DFT results

1. ordered Mg₀.₂₅Cd₀.₅Zn₀.₂₅Se in I-4: r2SCAN+D3(BJ) max. Γ phonon freq. (computed cell) 297.6 cm⁻¹
2. NaBiS₂ in R-3m, S_Bi×, supercell of 28 atoms: r2SCAN calculated max. energy gap near EF 0.892 eV, calculated E_gap (HOMO-LUMO) 0.390 eV; vs observed: NaBiS2 (alloy, Fm-3m): band gap = 1.4 eV (nanostructure, optical absorption)
3. vacancy-ordered double perovskite Cs₂PtBr₆, (110)-oriented surface, slab thickness = 7.5 Å: BLYP calculated E_gap 1.62 eV; vs observed: bulk Cs2PtBr6 (Fm-3m): optical gap = 1.88 eV (powder)
4. NbSe₂Br₂, Hf_Nb in a sheet, sublattice concentration 1/6: PBEsol unit-cell parameter a 6.605 Å, b 11.73 Å, thickness excluding van der Waals radii 4.348 Å, mean dopant–neighbour distance over the 9 closest atoms 2.782 Å, areal strain based on area per atom 1.403 %
5. ZnSiN2 in R3m, (11-20) surface, 9.3 Å film: PBE0@PBE electron affinity 3.61 eV
6. Fe₅Co in Cmmm, (010)-oriented surface, slab thickness = 8.0 Å: r2SCAN (remark: doubtful: it includes the strain energy of another functional's geometry) surface formation energy 2.55 J m-2
7. CaMoO₄, film, in (001) orientation,, slab thickness of about 8 Å: r2SCAN electron affinity 4.07 eV
8. HfWN₂ in P-6m2: PBE stiffness matrix element C33 605.4 GPa, stiffness matrix element C44 183.5 GPa, Poisson's ratio (Hill) 0.231
9. rutile SnO₂ in P4₂/mnm, (001)-oriented surface, slab thickness = 8.0 Å: PBEsol electron affinity 5.86 eV; vs observed: SnO2 (P42/mnm): electron affinity = 4.3 eV
10. Li2ClF in P4/mmm, (110) surface, 4.8 Å film: HSE06@PBE (remark: doubtful: the cells may differ in a second way, such as a distortion that only some of them made, so their differences needn't come from the stated change) calculated minimum vertical band gap 7.785 eV
11. Ir2PdNiSi2Ge2 in Pm: r2SCAN (remark: doubtful: it includes the strain energy of another functional's geometry) heat of formation -0.45 eV/atom
12. Li₂CS₂O in Cc: PBE (remark: doubtful: it includes the strain energy of another functional's geometry) heat of formation -0.94 eV/atom